Simulation summary

In<sub>2</sub>AlGaB<sub>2</sub>N<sub>6</sub> [No. 1] was studied in PBEsol, where its min. optical phonon freq. at Γ (imag. as negative) equals 116.9 cm-1, its mean electronic dielectric constant ε<sub>∞</sub> equals 5.927 and its mean long-wavelength refractive index equals 2.435.

Within HSE06, RbInSe [No. 63] (uniaxially strained by +1% along [010]) is found to have an atomic volume of 34 Å3/atom.

Cd<sub>2</sub>ZnSeS<sub>2</sub> [No. 36] was studied in PET-MAD-S 1.6 (machine-learned potential), where its atomic volume equals 24 Å3/atom.

Mn<sub>3</sub>Fe<sub>2</sub> [No. 123] was studied in OFR2 (remark: doubtful), where its magnetic moment equals 1.4 Bohr magnetons per atom.

TaZnNi [No. 194] was studied in HSE06, where its electronic DOS in a window of about ±0.2 eV centered on the Fermi energy equals 0.400 states/eV per atom.

Within r2SCAN, fluorite-type CoSi2 [Fm-3m] (-1% biaxial strain in the (111) plane) is found to have an e-ph resistivity at 300 K (I ∥ ab) of 8.684 μΩ·cm, a phonon contribution to the c-axis resistivity at 300 K of 8.760 μΩ·cm, an electron-phonon coupling parameter of 0.385 and a mean free path l<sub>e</sub> of conduction electrons at 300 K of 11.33 nm. In the lab, unstrained CoSi2 (Fm-3m) shows a resistivity of 15 μΩ cm (single crystal, 298 K, high residual resistivity from defects). In the lab, unstrained CoSi2 (fluorite, Fm-3m) shows a resistivity of 15 μΩ cm (298 K, approximate).

Within SevenNet-l3i5 (machine-learned potential), Sc<sub>3</sub>CoAl<sub>3</sub>Ge<sub>2</sub> [No. 189] (+1% biaxial strain parallel to (10-10)) is found to have a min. optical phonon freq. at Γ (imag. as negative) of 118.2 cm-1.

InGa<sub>3</sub>PBi<sub>3</sub> [No. 25] (in the InGa<sub>3</sub>PSb<sub>3</sub> lattice) was studied in vdW-DF3-opt1, where its calculated electronic band gap equals 0.0 eV.

Within MACE-MPA-0 (machine-learned potential), W<sub>4</sub>TiN<sub>5</sub> [No. 187] is found to have a VRH shear modulus G of 171.0 GPa, a polycrystalline Young's modulus (Hill) of 451.8 GPa, an elastic stiffness coefficient c<sub>11</sub> of 700.9 GPa, an elastic stiffness coefficient c<sub>12</sub> of 341.7 GPa, an elastic stiffness coefficient c<sub>13</sub> of 230.0 GPa and an elastic stiffness coefficient c<sub>33</sub> of 781.7 GPa.

Within BEEF-vdW, LaCd<sub>2</sub> [No. 191] is found to have an atomic volume of 28 Å3/atom.

ZrSi<sub>2</sub>C<sub>3</sub> [No. 44] (biaxially strained by -3.6% in the (100) plane, cell otherwise fixed) was studied in B3LYP, where its calculated electronic band gap equals 1.5 eV.

Within r2SCAN, GeSi<sub>3</sub> [No. 148] (uniaxially strained by -0.5% along [0001]) is found to have a lattice parameter a of 9.515 angstrom, a c-axis length of 5.774 angstrom, a ρ<sub>calc</sub> of 3.453 g/cm3, an average nearest-neighbor distance of 2.344 angstrom, a shortest Ge–neighbor distance in the first coordination shell of 2.430 angstrom and a distance from Ge to its farthest first-shell neighbor of 2.445 angstrom.

TiV3C2P2 [P3m1] was studied in HSE03+SOC, where its electronic DOS in a window of about ±0.2 eV centered on the Fermi energy equals 0.296 states/eV per atom.

Within PBEsol, PbSi3 [P3m1] is found to have a min. optical phonon freq. at Γ (imag. as negative) of 51.72 cm-1.

Within r2SCAN, Ti<sub>4</sub>GaC<sub>2</sub>Se [No. 187] is found to have a lattice parameter a of 3.167 angstrom, a c-axis length of 12.48 angstrom, a ρ<sub>calc</sub> of 5.578 g/cm3 and an average nearest-neighbor distance of 2.284 angstrom.

α-titanium (uniaxially strained by -0.8% along [1-100]) was studied in vdW-DF3-opt2, where its atomic volume equals 17 Å3/atom. Experiment gives unstrained Ti (P63/mmc) a volume of 17.66 Å³/atom (diffraction).

Within r2SCAN, CdZnSSe [Pmm2] is found to have an atomic volume of 24 Å3/atom.

KGaGeS<sub>4</sub> [No. 82] (in the KGaSnS<sub>4</sub> lattice) was studied in PBEsol (remark: without LO-TO splitting), where its highest-frequency Γ mode without LO–TO splitting equals 364 cm-1.

In<sub>7</sub>Sn<sub>2</sub> [No. 162] (+0.8% biaxial strain parallel to (11-20)) was studied in PBEsol, where its atomic volume equals 26 Å3/atom.

Mo3V [Cmcm] was studied in PBEsol, where its atomic volume equals 15 Å3/atom.

Within r2SCAN, V<sub>2</sub>Ru<sub>3</sub>Zn [No. 123] is found to have an atomic volume of 13 Å3/atom.

BSiAsN<sub>4</sub> [No. 146] was studied in PBEsol, where its elastic stiffness coefficient c<sub>13</sub> equals 104.8 GPa, its elastic stiffness coefficient c<sub>33</sub> equals 307.8 GPa, its elastic stiffness coefficient c<sub>44</sub> equals 20.22 GPa and its Poisson's ratio from the Hill-averaged bulk and shear moduli equals 0.351.

Within LDA, VS<sub>2</sub>IBr [No. 2] (remark: doubtful: it includes the strain energy of another functional's geometry) is found to have a ΔE<sub>f</sub> of -0.9 eV/atom.

LaPtCu<sub>4</sub> [No. 187] was studied in r2SCAN, where its intrinsic resistivity at 300 K equals 20 μΩ·cm.

Within PBEsol, Si<sub>2</sub>Ge<sub>3</sub>C [No. 44] is found to have an electronic DOS in a window of about ±0.2 eV centered on the Fermi energy of 0.050 states/eV per atom.

Within PBEsol+D3, Sn<sub>2</sub>F<sub>3</sub>Cl [No. 63] is found to have a calculated lowest direct bandgap of 3.015 eV.

La<sub>6</sub>As<sub>2</sub>SbBi<sub>3</sub> [No. 12] (under 6 GPa) was studied in r2SCAN, where its lattice parameter a equals 19.44 angstrom, its lattice parameter b equals 4.447 angstrom, its c-axis length equals 8.934 angstrom, its ρ<sub>calc</sub> equals 7.662 g/cm3, its average nearest-neighbor distance equals 3.093 angstrom and its shortest La–neighbor distance in the first coordination shell equals 3.042 angstrom.

Within HSE06, Ti<sub>3</sub>C [No. 167] is found to have an electronic DOS in a window of about ±0.2 eV centered on the Fermi energy of 0.375 states/eV per atom.

Within MACE-MPA-0 (machine-learned potential), Na<sub>2</sub>SnBr<sub>4</sub> [No. 65] is found to have an atomic volume of 33 Å3/atom.

In<sub>7</sub>P<sub>2</sub>As<sub>3</sub>Sb<sub>2</sub> [No. 160] (uniaxially strained by -1.5% along [1-100]) was studied in PBE0+SOC, where its calculated lowest direct bandgap equals 0.339 eV.

Within PET-OMAD-S (machine-learned potential), AgBC<sub>4</sub>P<sub>2</sub>N<sub>2</sub> [No. 35] is found to have an atomic volume of 22 Å3/atom.

Within TPSS, Y3PdMg2 [P4/mmm] (remark: doubtful: it includes the strain energy of another functional's geometry) is found to have a ΔE<sub>f</sub> of -0.3 eV/atom.